Calculated properties

We ran HSE06 on Pt3S [Cmcm] and found that its mean atomic volume is 16.1 Å³ per atom.
We ran MS-B86bl on Sr$_2$IrPtN$_2$ [Pmmm] and found that its mean atomic volume is 19.0 Å³ per atom.
When InAsS [P21/m] is calculated with r2SCAN, the mean atomic volume is 22.1 Å³ per atom.
We ran r2SCAN on Cu$_2$HgPbS$_2$Se$_2$ [Fmm2] and found that its mean atomic volume is 23.8 Å³ per atom.
When Ta$_5$Si [Cmmm] is calculated with PBEsol, the mean atomic volume is 16.9 Å³ per atom.
We ran r2SCAN on InAl3As4 [Pmm2] and found that its mean atomic volume is 24.1 Å³ per atom.
Experimentally, BN (P63/mmc) has a volume of 9.04 Å³/atom (diffraction). We ran LDA on h-boron nitride and found that its mean atomic volume is 8.8 Å³ per atom.
We ran rVV10 on TiSn$_3$S$_3$Se$_5$ [P3m1] (+0.8% uniaxial deformation along [1-100]) and found that its mean atomic volume is 24.9 Å³ per atom.
When tetragonal strontium tungstate is calculated with SCAN+rVV10, the mean atomic volume is 14.5 Å³ per atom.
In the lab, unstrained MnAlGe (P4/nmm) shows a volume of 15.15 Å³/atom (diffraction). When Cu2Sb-type manganese aluminum germanide [P4/nmm] (+1% equibiaxial strain in (110)) is calculated with r²SCAN+rVV10, the mean atomic volume is 14.9 Å³ per atom.
We ran MS1 on V$_2$Mo$_3$ [R-3m] and found that its mean atomic volume is 14.6 Å³ per atom.
We ran r²SCAN+rVV10 on LaTiAu$_2$Zn [I-4m2] and found that its mean atomic volume is 20.9 Å³ per atom.
When NiRu [P4/mmm] is calculated with TM, the mean atomic volume is 12.0 Å³ per atom.
When BaGeF$_4$ [Amm2] is calculated with PBEsol, the mean atomic volume is 17.8 Å³ per atom.
We ran PBEsol on In$_2$Ga$_3$Sb$_5$ [R3m] and found that its mean atomic volume is 31.0 Å³ per atom.
We ran r2SCAN on 2H-aluminium phosphide (-1.6% equibiaxial strain in (0001)) and found that its mean atomic volume is 20.0 Å³ per atom.